Computed values

Compound & Space group & System & Method & Remark & Mean atomic volume [Å³ per atom] & observed \\
\hline
vanadium diboride & R-3m & - & PBEsol & - & 8.2 & VB2 (P6/mmm): volume = 7.82 Å³/atom (diffraction) \\
calcium nitride hydride & R-3m & - & vdW-DF3-opt1 & - & 15.5 & Ca2NH (Fd-3m): volume = 16.28 Å³/atom (293 K, diffraction) \\
BaZnBiBr & R-3m & - & HSE06 & - & 36.0 & - \\
Nb2S & P4/nmm & - & rVV10 & - & 18.0 & - \\
CaSrSTe & R3m & - & PET-MAD-S 1.6 (machine-learned potential) & - & 29.8 & - \\
Zr2Ti2C3 & R-3m & - & PBEsol & - & 13.0 & - \\
CdZn5S4Se2 & P3m1 & - & PBEsol & - & 21.1 & - \\
MgScTi & P3m1 & - & r2SCAN & - & 21.3 & - \\
Rb2NaGaI4 & P2/m & at 1 GPa & r2SCAN+SOC & - & 39.9 & - \\
TeSe2 & C2 & uniaxial [010] strain of -2% & PET-OMat-S+D3(BJ) (machine-learned potential) & doubtful: it relaxed to a cell whose proportions differ from the given one's by over 8% & 26.7 & - \\
titania & I4/mmm & - & PBEsol & - & 24.9 & TiO2 (P42/mnm): volume = 10.40 Å³/atom (diffraction) \\
BaHBr2 & P2/m & - & PBEsol & - & 27.7 & - \\